Simulation summary

NbBiSr2O6 (I4/m, tetragonal); MACE-MPA-0 (machine-learned potential) (remark: without LO-TO splitting); top zone-centre optical mode 713 cm-1
In2SeS (R3m); PET-OMAD-S+D3(BJ) (machine-learned potential) (remark: without LO-TO splitting); top zone-centre optical mode 275 cm-1
Cu2BaS2 (I4/mmm, tetragonal), -2% [100] uniaxial strain; PET-MAD-S 1.6 (machine-learned potential) (remark: without LO-TO splitting); top zone-centre optical mode 304 cm-1
SnZn2SiO6 (R3, rhombohedral); rigid-ion Morse (force field) (remark: without LO-TO splitting); top zone-centre optical mode 835 cm-1
SiGe (Pmm2, orthorhombic), biaxial ε∥ = +2.4%, (001) plane; Tersoff (force field) (remark: without LO-TO splitting); top zone-centre optical mode 483 cm-1 [lab value: Si0.5Ge0.5 (diamond-type random alloy, Fd-3m): highest zone-centre phonon 490 cm⁻¹ (film, 300 K, Raman scattering)]
MoTaC2 (P4/mmm, tetragonal); AM05 (remark: without LO-TO splitting); top zone-centre optical mode 615 cm-1
1T-PtSe2, under 2 GPa pressure; PBE+D3(BJ) (remark: without LO-TO splitting); top zone-centre optical mode 219 cm-1
Al3AsSb2 (Imm2, orthorhombic); PET-MAD-S 1.6 (machine-learned potential) (remark: without LO-TO splitting); top zone-centre optical mode 337 cm-1